L10 NiFe, input structure: Cmmm, No. 65; DFT-LDA; density of states within about 0.2 eV of the Fermi level 0.608 states/eV per atom; spin polarisation near the Fermi level -44.84 %; largest spin moment on one atom 2.689 μB [expt.: NiFe (alloy, Fm-3m): ordered moment 2.6 μB (for Fe, neutron diffuse scattering)]
Ta1 W2 (space group Fmmm), +2.4% uniaxial deformation along [001]; SCAN; density of states within about 0.2 eV of the Fermi level 0.424 states/eV per atom; mean Fermi velocity 8.316 10⁵ m/s
Co1 Ni3 Si4 (space group Pm), +2% uniaxial deformation along [010]; DFT (PBE); density of states within about 0.2 eV of the Fermi level 0.293 states/eV per atom; uniaxial stress, positive in tension 0.668 GPa
ordered InP<sub>0.5</sub>Sb<sub>0.5</sub> (space group R-3m), (0001) in-plane biaxial strain of +3%; DFT (PBEsol); density of states within about 0.2 eV of the Fermi level 0.518 states/eV per atom; mean Fermi velocity 7.754 10⁵ m/s; energy relative to the unstrained cell 10.72 meV/atom; mean in-plane stress, positive in tension 2.455 GPa